Calculated properties

With DFT-PBEsol, we obtain for Cd5NiO6 (C2/m) an average volume per atom of 12.2 A^3/atom.
With DFT (r2SCAN), we obtain for Ti₃Ta₂NbMo₃Al₃ (Cmm2, #35) an average volume per atom of 16.4 A^3/atom.
Experiment gives SnO2 (P42/mnm) a volume of 11.92 Å³/atom (diffraction). Calculations on fluorite-type SnO2 (Fm-3m) with PBEsol+D3(BJ) yield an average volume per atom of 10.7 A^3/atom.
Calculations on Ca2O5I (C2) with vdW-DF3-opt1 yield an average volume per atom of 15.7 A^3/atom.
With PET-OMat-S (machine-learned potential), we obtain for Ru₂AlCu (R-3m, #166) an average volume per atom of 13.6 A^3/atom.
With r²SCAN+rVV10, we obtain for InB₃N₃As (R3m, #160) an average volume per atom of 10.1 A^3/atom.
With rMS-RPBEl, we obtain for SnAs (P6₃/mmc, #194) an average volume per atom of 29.0 A^3/atom.
With hybrid DFT (HSE06), we obtain for Mg₂HgZn₅Te₈ (P3m1, #156) an average volume per atom of 30.9 A^3/atom.
Calculations on WTi₅ (R32, #155) with MACE-MPA-0 (machine-learned potential) yield an average volume per atom of 16.9 A^3/atom.
With hybrid DFT (HSE06), we obtain for WPd₃Cu₂ (P4/mmm, #123) an average volume per atom of 14.0 A^3/atom.
With MACE-MPA-0 (machine-learned potential), we obtain for TiTa₂NbC₂ (Pm, #6) an average volume per atom of 13.7 A^3/atom.
With PET-OMAD-S (machine-learned potential), we obtain for Mo₂CuAl (I4/mmm, #139) an average volume per atom of 14.2 A^3/atom.
Calculations on NiAg₂Si (I4/mmm, #139) with MACE-MPA-0 (machine-learned potential) yield an average volume per atom of 14.9 A^3/atom.
With PET-OMAD-S (machine-learned potential), we obtain for ZrOTe (P4/nmm) an average volume per atom of 19.1 A^3/atom.
With HISS, we obtain for SrCuSb (P6₃/mmc, #194) an average volume per atom of 26.3 A^3/atom.
With DFT (r2SCAN), we obtain for Y₃CuSe₆ (P-1, #2) an average volume per atom of 25.3 A^3/atom.
Measurements on Se (P3121) find a volume of 27.10 Å³/atom (diffraction). With r²SCAN+D3(BJ), we obtain for trigonal Se (P3₁21, #152) an average volume per atom of 27.0 A^3/atom.
With DFT (LDA), we obtain for Na₂SnO₃ (C2/c, #15) an average volume per atom of 14.3 A^3/atom.
Calculations on FrCsBr₂Cl₂ (P-1, #2) with DFT-PBEsol yield an average volume per atom of 41.0 A^3/atom.
With r²SCAN+rVV10, we obtain for Ti₄NiCu (P4/mmm, #123) an average volume per atom of 14.7 A^3/atom.
Calculations on Y₂Co₃Ge (R-3m, #166) with HSE12 yield an average volume per atom of 15.3 A^3/atom.
With PET-OMAD-S (machine-learned potential), we obtain for CsYS₂ (R-3m, #166) an average volume per atom of 27.9 A^3/atom.
When Li2O (Fm-3m) is measured, the volume is 8.23 Å³/atom (diffraction). With vdW-DF2, we obtain for anticotunnite Li₂O an average volume per atom of 8.3 A^3/atom.
With hybrid DFT (HSE06), we obtain for GaB₃As₄ (R3m, #160) (pressure: 10 GPa) an average volume per atom of 14.6 A^3/atom.